First-principles data

- trigonal C₄Hf₅Mo in P3̄m1, No. 164, at 4 GPa: vdW-DF-cx density of states within about 0.2 eV of the Fermi level 0.369 states/eV per atom
- Pb4SSe2Te in R3m, +1% biaxial strain in the (0001) plane: DFT-PBE mean electron mass 0.13 electron masses
- cubic Cs3Sb in Fm-3m: DFT-PBE lowest optical phonon at the zone centre (negative if imaginary) 33.77 cm⁻¹
- rhombohedral Bi₂FeLaO₆ in R3, No. 146, at 20 GPa: SCAN net moment 0.5 μB per atom
- hexagonal Ga₂Lu₃Mn₃Si in P6̄, No. 174, AFM, alternating (0001) planes: DFT-PBEsol volume 17 Å³ per atom [measured: Ga2Lu3Mn3Si (P-62m): volume 18.78 Å³/atom (diffraction)]
- trigonal AlAsGa₂Li₂ in P3m1, No. 156, +3% biaxial strain parallel to (101̄0): PET-OMat-S (machine-learned potential) energy relative to the unstrained cell 8.655 meV/atom, mean in-plane stress, positive in tension 2.480 GPa
- rock-salt barium oxide: PET-OMat-S (machine-learned potential) bulk modulus 68 GPa [measured: bulk modulus 73.97 GPa (rock salt, 296 K, adiabatic, Hill average of single-crystal constants, ultrasonic pulse)]
- monoclinic B₄Fe₃Ni in Pm, No. 6: DFT-PBEsol energy of formation -0.4 eV per atom